Computed values

Ba2HfZrO6 (space group P4/mmm), -0.8% biaxial strain in the (110) plane by SCAN -> theoretical smallest valence-to-conduction band gap at the same k-point 4.017 eV
PtCoRuSi6 (space group Imm2, No. 44), -0.5% biaxial strain in the (100) plane by DFT (PBE) -> maximum first-shell bond length around ruthenium 2.455 angstrom, εzz (z normal to the (100) plane) 0.641 %
OsFeLi4O6 (space group C2, No. 5) by PBE+U -> E_form -1.98 eV per atom
YbCa (space group Pmmn, No. 59) by DFT (PBEsol) (remark: without LO-TO splitting) -> top zone-centre optical mode 172 cm⁻¹
K4Sb3 (space group Cmcm, No. 63) by DFT (PBE) -> crystal density 2.990 g cm⁻³, average nearest-neighbor distance 3.300 angstrom, a 5.440 angstrom, b lattice parameter 12.49 angstrom, lattice parameter c 17.05 angstrom, mean first-shell distance at the Sb site 2.827 angstrom
Cd3Hg3S5Te (space group P3m1) by Stillinger-Weber (force field) -> wavenumber of the lowest-lying optical phonon at the Brillouin zone centre (negative if imaginary) 29.44 cm⁻¹
W3Ta (space group Ama2, No. 40), +0.75% uniaxial strain along [001] by DFT (PBE) -> a 5.123 angstrom, b lattice parameter 7.224 angstrom, lattice parameter c 7.314 angstrom, crystal density 17.97 g cm⁻³, average nearest-neighbor distance 2.633 angstrom, shortest W nearest-neighbour distance 2.561 angstrom
ordered Hf0.5Zr0.5Cl4 (space group P2, No. 3), -1% biaxial strain in the (100) plane by DFT (LDA) -> strain energy 0.619 meV per atom, direction-averaged in-plane stress σip (positive for tension) -0.416 GPa
CdZnSSe (space group R3m) by Stillinger-Weber (force field) -> average volume per atom 23.6 Å³/atom
Cs2LiVS4 (space group Fddd) by DFT (r2SCAN) -> E_form -1.43 eV per atom
InGaCu2Se4 (space group I-4, No. 82), -1.2% biaxial strain in the (001) plane by DFT (PBEsol) -> strain energy 1.499 meV per atom, direction-averaged in-plane stress σip (positive for tension) -0.895 GPa
Ta2O5 (space group Pmm2), -1% biaxial strain in the (001) plane by PET-OMat-S (machine-learned potential) -> strain energy 2.815 meV per atom, direction-averaged in-plane stress σip (positive for tension) -3.525 GPa
ordered CsCl0.25Br0.75 (space group Cmmm, No. 65), -1% biaxial strain in the (001) plane by DFT (PBE) -> average volume per atom 40.3 Å³/atom
AlCr3N (space group Pm-3m, No. 221) by DFT (r2SCAN) -> average volume per atom 11.0 Å³/atom
W2ZrTiN4 (space group Cmmm), at 2 GPa by DFT (PBEsol) -> a 6.152 angstrom, b lattice parameter 8.661 angstrom, lattice parameter c 3.043 angstrom, crystal density 11.53 g cm⁻³, average nearest-neighbor distance 2.127 angstrom, average nearest-neighbor distance at the 6-coordinate W site 2.166 angstrom
MgSiNSb (space group P3m1, No. 156), -1% uniaxial strain along [0001] by revPBE -> theoretical smallest valence-to-conduction band gap at the same k-point 0.353 eV
SnSi2C3 (space group I-4m2, No. 119), -2.4% biaxial strain in the (001) plane by MACE-MPA-0+D3(BJ) (machine-learned potential) -> strain energy 12.04 meV per atom, direction-averaged in-plane stress σip (positive for tension) -6.902 GPa
SiS2 (space group P42/nmc, No. 137) by GW (G₀W₀@PBEsol) -> theoretical smallest valence-to-conduction band gap at the same k-point 3.173 eV
ordered Zr0.2Ti0.8N (space group I4/m, No. 87), +2% biaxial strain in the (001) plane, other dimensions held by DFT (r2SCAN) -> average nearest-neighbor distance 2.125 angstrom, shortest Ti nearest-neighbour distance 2.114 angstrom, maximum first-shell bond length around titanium 2.242 angstrom
GaAlAsSb (space group R3m), -2% uniaxial strain along [0001] by DFT (PBEsol) -> average transverse strain 0.426 %
Al2Li (space group Fm-3m, No. 225) by DFT (r2SCAN) -> average volume per atom 17.6 Å³/atom
ZnO (space group F-43m), +1.5% uniaxial strain along [111] by DFT (PBEsol) -> average volume per atom 11.9 Å³/atom; vs observed: unstrained ZnO (P63mc): volume = 11.90 Å³/atom (298 K, diffraction)
GaScO3 (space group P63/mmc, No. 194) by hybrid DFT (HSE06) -> theoretical bandgap 4.70 eV
Al2CdSe2Te2 (space group C2, No. 5), +1.5% biaxial strain in the (001) plane by PW91 -> mh* (harmonic average over directions) 0.340 mₑ